Simulation summary

* Zn$_{2}$Hg$_{2}$S$_{3}$Se (#156): Stillinger-Weber (force field) shear modulus (Hill average) 27.80 GPa, Young's modulus (Hill average) 74.54 GPa, elastic constant C11 117.1 GPa, elastic constant C12 58.82 GPa, elastic constant C13 56.14 GPa, elastic constant C33 124.2 GPa
* Hf$_{2}$SSe$_{3}$ (#164), P$\bar{3}$m1 ordered phase, 25% dissimilar pairs: PBE+D3(BJ) shear modulus (Hill average) 27.80 GPa, Young's modulus (Hill average) 67.24 GPa, highest zone-centre vibration of the computed cell 308.9 cm⁻¹, energy relative to the P3m1 order 0.015 meV/atom, Poisson's ratio (Hill average) 0.209
* vanadium (#229): DFT-PBEsol (remark: doubtful) shear modulus (Hill average) 39.52 GPa, Young's modulus (Hill average) 111.2 GPa, Poisson's ratio (Hill average) 0.407, longitudinal speed of sound in a polycrystal 6.210 km/s, transverse speed of sound in a polycrystal 2.459 km/s, elastic Debye temperature 353.3 K [observed: shear modulus = 46.09 GPa (bcc), Young's modulus = 130 GPa (bcc), Poisson's ratio = 0.36 (commercial-purity metal), longitudinal speed of sound = 6000 m/s (bcc), transverse speed of sound = 2.78 km/s (polycrystal, 295 K, ultrasonic interferometry), Debye temperature = 399.19 K (cubic, 0 K, from elastic constants)]
* cubic hafnium oxide (#225): DFT-PBE shear modulus (Hill average) 121.5 GPa, Young's modulus (Hill average) 314.4 GPa, elastic constant C11 585.5 GPa, elastic constant C12 89.35 GPa, elastic constant C44 71.98 GPa [observed: HfO2 (P21/c): shear modulus = 109.2 GPa (powder, sonic resonance at room temperature), Young's modulus = 283.6 GPa (powder, sonic resonance at room temperature)]
* Ca$_{2}$SbF (#123): SevenNet-0 (machine-learned potential) shear modulus (Hill average) 19.78 GPa, Young's modulus (Hill average) 51.47 GPa, elastic constant C11 65.06 GPa, elastic constant C12 41.26 GPa, elastic constant C13 24.90 GPa, elastic constant C33 76.20 GPa
* sulvanite Cu3NbS4 (P-43m): DFT-PBEsol shear modulus (Hill average) 28.67 GPa, Young's modulus (Hill average) 71.28 GPa, elastic constant C11 108.3 GPa, elastic constant C12 15.27 GPa, elastic constant C44 20.51 GPa
* Ge$_{3}$Si$_{3}$N$_{8}$ (#146): PET-OMAD-S (machine-learned potential) shear modulus (Hill average) 115.1 GPa, Young's modulus (Hill average) 294.6 GPa, elastic constant C11 409.2 GPa, elastic constant C12 142.4 GPa, elastic constant C13 114.0 GPa, elastic constant C33 446.5 GPa
* Mg$_{5}$S$_{4}$Se (#160): PET-OMat-S (machine-learned potential) shear modulus (Hill average) 17.80 GPa, Young's modulus (Hill average) 47.93 GPa, elastic constant C11 78.05 GPa, elastic constant C12 43.48 GPa, elastic constant C13 35.33 GPa, elastic constant C33 84.47 GPa
* Fe2PdPt3Ni2 (Pmmm): MACE-MPA-0 (machine-learned potential) shear modulus (Hill average) 87.81 GPa, Young's modulus (Hill average) 230.6 GPa, Poisson's ratio (Hill average) 0.313, longitudinal speed of sound in a polycrystal 4.814 km/s, transverse speed of sound in a polycrystal 2.512 km/s, elastic Debye temperature 349.4 K
* HgMg$_{7}$Se$_{6}$Te$_{2}$ (#38): PET-OMAD-S (machine-learned potential) shear modulus (Hill average) 12.41 GPa, Young's modulus (Hill average) 33.92 GPa
* AuCa$_{3}$N (#221): SevenNet-l3i5 (machine-learned potential) shear modulus (Hill average) 28.14 GPa, Young's modulus (Hill average) 71.81 GPa, elastic constant C11 100.5 GPa, elastic constant C12 29.87 GPa, elastic constant C44 24.18 GPa
* AlCoMnTa (#216): DFT-PBE shear modulus (Hill average) 123.0 GPa, Young's modulus (Hill average) 309.1 GPa, elastic constant C11 374.5 GPa, elastic constant C12 129.7 GPa, elastic constant C44 123.5 GPa